First-principles data

r2SCAN run on Cu₂CdSiSeS₃ in #8 finished: r2SCAN-BTE phonon thermal conductivity at 300 K, maximised over all directions = 4.51 W/(m·K)
r2SCAN run on HfNiGe in Pnma finished: frequency increase Δω of the highest Raman mode on a linear contraction of 1% = 15.3 1/cm
r2SCAN run on Y₃MgC in #221 finished: D_calc = 4.05 g/cc, E_hull (compound itself excluded from the hull) = -2 meV per atom, E_coh = 4.64 eV atom⁻¹, Fermi-level density of states = 0.41 per eV per atom
r2SCAN+rVV10 run on AgZnGaS₃ in #8 finished: calculated band gap Eg = 1.28 eV
isotropic Eliashberg theory in r2SCAN run on Y₃InN in #221 finished: Tc (iso. Eliashberg, r2SCAN, incl. any SOC correction) = 0.0 K
r2SCAN run on Zr4NbC5 in I4/mmm finished: root-mean-square Fermi speed ⟨v_F²⟩^(1/2) = 6.59 10⁵ m/s, ωp,a = 4.17 eV, plasma frequency along the b axis = 4.17 eV, c-axis plasma energy ħω_p = 4.50 eV
HSE06 run on MgHgO₂ in #166 finished: calculated band gap Eg = 3.21 eV
r2SCAN run on Sc₂TiPt₃ in #123 finished: net magnetization = 0.00 μB per atom
r2SCAN run on Ta₃Mo in #71 finished: G-modulus = 72 GPa, Young's modulus = 194 GPa
r2SCAN+rVV10 run on Pr₂Ga in #62 finished: D_calc = 6.85 g/cc, E_hull (compound itself excluded from the hull) = 14 meV per atom, Fermi-level density of states = 0.86 per eV per atom
r2SCAN run on CaGe₄O₉ in #5, (100) face finished: surface energy σ = 1.16 J/m2
HSE06 run on Ti₉SnO₂₀ in #12 finished: calculated electronic band gap Eg with SOC included = 3.51 eV, D_calc = 4.58 g/cc, E_hull (compound itself excluded from the hull) = 38 meV per atom
r2SCAN+rVV10 run on KTa₂Te₄ in #12 finished: transport spin polarization (negative if minority spins dominate) = 0.00 %, root-mean-square Fermi speed ⟨v_F²⟩^(1/2) = 2.46 10⁵ m/s, smallest principal value of the plasma frequency tensor = 1.01 eV, bulk resistivity times mean free path, ρ0λ = 49.1 10⁻¹⁶ Ω m², resistivity–mean free path product along the most favorable axis = 27.9 10⁻¹⁶ Ω m², ρ0λ along the worst transport axis = 100.5 10⁻¹⁶ Ω m²
r2SCAN run on Ca₃CrS₅ in #193 finished: highest magnetic moment on any atom = 2.65 Bohr magnetons, volume magnetization μ0M = 0.00 T, absolute spin polarisation at the Fermi level = 0.00 %, ferromagnetic stabilization energy relative to the lowest competing magnetic order = -81 meV per magnetic atom
r2SCAN run on Ta₆S in #2 finished: formation enthalpy = -0.32 eV atom⁻¹
r2SCAN run on Sc2Co in I4/mcm finished: formation enthalpy = -0.13 eV atom⁻¹ [measured: formation enthalpy -80.09 kJ/mol (powder, direct synthesis calorimetry)]
r2SCAN run on Y2Fe12Co5 in R-3m finished: highest magnetic moment on any atom = 2.86 Bohr magnetons, volume magnetization μ0M = 1.80 T, absolute spin polarisation at the Fermi level = 57 %, ferromagnetic stabilization energy relative to the lowest competing magnetic order = 121 meV per magnetic atom
r2SCAN run on Ba₂ScAs₂ in #72 finished: formation enthalpy = -1.31 eV atom⁻¹
r2SCAN run on CuMgInTe₃ in #20 finished: r2SCAN-calculated ε_inf = 8.59
Meep, on r2SCAN run on TmRu in #221 finished: photomask dense-line image contrast = 92.9 %, mask-induced best-focus difference between two pitches = 9.6 nm
revTPSS run on Ni₂TaAl in #225 finished: formation enthalpy = -0.45 eV atom⁻¹
r2SCAN run on Sc2Ni2Zn in Immm finished: formation enthalpy = -0.49 eV atom⁻¹
r2SCAN run on Ba₅Cr₅O₁₄ in #164, (101̄2) face finished: vacuum work function = 3.13 eV
r2SCAN run on La2Pt4AlSi3 in P-4m2 finished: G-modulus = 49 GPa, Young's modulus = 131 GPa
r2SCAN run on Nb₂NiSi₂ in #12, (311) face, spin polarization neglected finished: vacuum work function = 4.26 eV
r2SCAN run on Sr₃Cu₄Ge₄ in #71, (011) face finished: surface energy σ = 0.97 J/m2
r2SCAN+U run on CuFeO3 in R-3 finished: bulk modulus K = 209 GPa
r2SCAN run on Sc3TaN4 in Cmmm finished: formation enthalpy = -2.00 eV atom⁻¹
Boltzmann equation in r2SCAN+rVV10 run on Ga₂GeTe in #122 finished: wave-like tunneling fraction of the lattice thermal conductivity at 300 K from the Boltzmann transport equation with r2SCAN = 1.00 %, κph anisotropy ratio (max/min, 300 K, r2SCAN-BTE) = 1.16, 300 K lattice thermal conductivity (LTC) in the lowest-κ direction from r2SCAN Boltzmann transport calculations = 9.56 W/(m·K), mean fractional phonon linewidth at T = 300 K from r²SCAN Boltzmann transport calculations = 0.90 %, κl,avg (300 K, phonon BTE, r2SCAN) = 10.55 W/(m·K)
DD-r2SCANH with spin-orbit coupling run on SnSi₂O₆ in #15 finished: DD-r2SCANH minimum direct gap minus fundamental gap = 0.08 eV
r2SCAN with the gap of HSE06, with independent particles run on Zn3Al2Te6 in R3, gap: HSE06, wavelength: 560, height: 112 finished: highest principal refractive index n_max (560 nm) = 3.01
Boltzmann equation in r2SCAN+U run on ilmenite-type CuVO3 in R-3 finished: off-diagonal share of the phonon thermal conductivity at 300 K in an r2SCAN+U BTE calculation = 15.24 %, lattice thermal conductivity anisotropy κ_max/κ_min at 300 K (r2SCAN+U, BTE) = 1.90, lattice thermal conductivity along the least conductive direction at 300 K (BTE, r2SCAN+U) = 2.20 W/(m·K), r2SCAN+U BTE mode-averaged phonon linewidth normalized by frequency at 300 K = 4.68 %, κl,avg (300 K, phonon BTE, r2SCAN+U) = 3.52 W/(m·K)